Q: What does PET-MAD-S 1.6 (machine-learned potential) give for Pt7Ag4 (C2/m)?
A: The volume is 16.0 Å³/atom.

In experiments on IrGe (Pnma), the volume is 15.37 Å³/atom (diffraction).
Q: What does DFT-PBEsol give for orthorhombic IrGe (Pnma)?
A: The volume is 15.4 Å³/atom.

Q: What does DFT (r2SCAN) give for rhombohedral In4SbAs3Sn4S4 (R3m)?
A: The volume is 28.3 Å³/atom.

Q: What does DFT-PBEsol give for orthorhombic Zr5Sc3Si (Fmm2)?
A: The volume is 21.0 Å³/atom.